DFT results

- BeBS2 (I-42m): r2SCAN+rVV10 volume 16.7 Å³ per atom
- Rb4MnF6 (P4/mmm): r2SCAN+U volume 19.7 Å³ per atom
- HgTlSbTe3 (Cc): r2SCAN+rVV10 volume 32.6 Å³ per atom
- (H3O)SiH3F2 (P1): r2SCAN+D4 volume 10.4 Å³ per atom
- LaMnSiN3 (Cm): HSE06 volume 13.4 Å³ per atom
- Mg2ZrBr6 (P3m1): r2SCAN+rVV10 volume 25.7 Å³ per atom
- CoICl (Pna21): r²SCAN volume 33.0 Å³ per atom
- AgPSe3 (C2/m): r2SCAN+rVV10 volume 23.5 Å³ per atom
- Co3Cs2Cl8 (Cmmm): r2SCAN+U+rVV10 volume 23.5 Å³ per atom
- SiH2Cl2 (Pbcn): r2SCAN+rVV10 volume 19.0 Å³ per atom
- cesium hexafluorogermanate (Fm-3m): r²SCAN volume 20.1 Å³ per atom [measured: volume 20.18 Å³/atom (diffraction)]
- MnZrAs (P4/nmm): r²SCAN volume 16.2 Å³ per atom